Calculated properties

| Crystal | Space group | System | Method | Remark | Result | experiment |
|---|---|---|---|---|---|---|
| Mg2La3In(110) surface | #123 | film thickness 11.0 Å | r²SCAN+rVV10 | - | work function 3.18 eV | - |
| Mn3GeC | #140 | - | HSE06 | doubtful | volume 14.3 Å³ per atom | volume 11.68 Å³/atom (diffraction) |
| Sc4Pt2NiZn | #166 | tantalum-on-scandium substitution (14-fold site), substituted fraction x = 1/16 | r²SCAN+SOC | - | density of states within about 0.4 eV of the Fermi level 0.622 states/eV per atom | - |
| TaW3S4Se4 | #8 | antimony-on-selenium substitution (site 4 of 4), substituted fraction x = 1/8 | SCAN+rVV10 | - | density of states within about 0.4 eV of the Fermi level 0.236 states/eV per atom | - |
| SbSBr | #12 | neutral antisite antimony on the sulfur sublattice, supercell size: 36 atoms | r²SCAN+D3(BJ) | - | net spin moment of the cell 1 μB; largest spin moment on one atom 0.229 μB | - |
| hcp Al(10-11) surface | #194 | film thickness 6.5 Å | HSE06 | - | calculated band gap 0.00 eV | bulk Al (Fm-3m): band gap 0 eV (a metal, no gap) |
| K2P3 | #70 | - | TPSSh | - | calculated widest gap near the Fermi level 1.790 eV; calculated gap between filled and empty levels 1.790 eV | - |
| In3Ga2AsSb4 | #44 | - | HSE06 | doubtful: the gap is so narrow that the bands may be inverted | mean electron mass 0.02 electron masses | - |
| La2Bi2O4I3Br | #107 | - | rev-vdW-DF2 | - | energy of formation -2.18 eV per atom | - |
| Cr3Si-type V3Au | - | hafnium-on-vanadium substitution, substituted fraction x = 1/24 | r2SCAN | doubtful | density of states within about 0.4 eV of the Fermi level 1.061 states/eV per atom; spin polarisation near the Fermi level 9.53 %; net spin moment of the cell 5.84 μB; largest spin moment on one atom 1.455 μB | - |
| BaPdGa | #194 | neutral vacancy on the barium sublattice, supercell size: 24 atoms | HSE06 | - | density of states within about 0.4 eV of the Fermi level 0.615 states/eV per atom | - |
| BaCa2Mg2Sn2 | #166 | - | HSE06 | - | density of states within about 0.4 eV of the Fermi level 0.188 states/eV per atom | - |
| A15 Nb3Al | - | silver-on-niobium substitution, substituted fraction x = 1/24 | OFR2 | doubtful: it includes the strain energy of another functional's geometry | substitution energy 0.34 eV | - |
| Hf2Ni2Sn | #136 | - | PBEsol | - | volume 16.3 Å³ per atom | - |
| Pd5Ag7Sn3Sb | #6 | lead-on-silver substitution (site 6 of 7), substituted fraction x = 1/14 | PBEsol | - | density of states within about 0.4 eV of the Fermi level 0.369 states/eV per atom | - |
| Ga2SSe2(010) surface | #8 | film thickness 5.6 Å | LDA | doubtful: it includes the strain energy of another functional's geometry | surface energy 0.61 J/m² | - |
| InGaSTe | R3m | sheet, 1 layer | r²SCAN+D3(BJ) | - | cleavage energy 0.28 J/m² | - |
| FrSnAs(10-10) surface | #186 | film thickness 7.3 Å | r2SCAN | - | mean distance to the nearest neighbour 3.005 Å; distance between the film's outermost nuclei 6.482 Å; shortest distance between two atoms 2.711 Å | - |
| CaY2Se4 | P2/m | Te substituting for Se (5-fold site), 1 in 16 | vdW-DF-cx | doubtful: it includes the strain energy of another functional's geometry | substitution energy 1.03 eV | - |
| LuBiO3 | #62 | - | r2SCAN | - | energy of formation -2.54 eV per atom | - |
| Ti3Pt | Pm-3n | Y substituting for Pt, 12.5% Y | BLYP | - | density of states within about 0.4 eV of the Fermi level 1.273 states/eV per atom | - |
| Cd3ZnS4 | #38 | neutral antisite zinc on the cadmium sublattice (site 1 of 2), pure-element reservoirs, 32-atom supercell | PET-MAD-S 1.6 (machine-learned potential) | - | defect formation energy -0.29 eV | - |
| AuCuSeS3 | #11 | - | PET-MAD-S 1.6 (machine-learned potential) | - | energy of formation -0.12 eV per atom | - |
| Mg4Nb4FeRu3Ni4 | P-43m | - | revTPSS | - | calculated band gap 0.00 eV | - |
| MgScHfFe | #99 | - | PET-OMat-S (machine-learned potential) | - | elastic constant C44 42.47 GPa; Poisson's ratio (Hill average) 0.321; longitudinal speed of sound in a polycrystal 3.811 km/s; transverse speed of sound in a polycrystal 1.959 km/s; elastic Debye temperature 243.2 K | - |
| Co7Ge2Si2 | P-6m2 | neutral Co vacancy (next to 5 Co, 3 Ge and 3 Si), 33-atom cell | r2SCAN | doubtful | net spin moment of the cell 16.84 μB | - |
| Mg5TiIr6 | - | (001) film, about 13 Å thick ({110} on the underlying cubic axes), with Zn for the outermost Mg | HSE06 | - | calculated band gap 0.00 eV | - |
| Co5Cu(11-20) surface | #187 | film thickness 7.4 Å | PBEsol | - | work function 4.48 eV | - |
| L12 TiPt3 | Pm-3m | - | PBEsol | - | volume 14.8 Å³ per atom | volume 14.80 Å³/atom (diffraction) |
| NbMo2Pt(110) surface | #40 | film thickness 10.2 Å | r2SCAN | - | mean distance to the nearest neighbour 2.545 Å; distance between the film's outermost nuclei 8.668 Å; shortest distance between two atoms 2.433 Å | - |
| Cu2GeSe2Te | #44 | - | PBEsol | - | energy of formation -0.17 eV per atom | - |
| Ti11NbNi12Ag6 | Amm2 | - | OFR2 | - | density of states within about 0.4 eV of the Fermi level 0.803 states/eV per atom | - |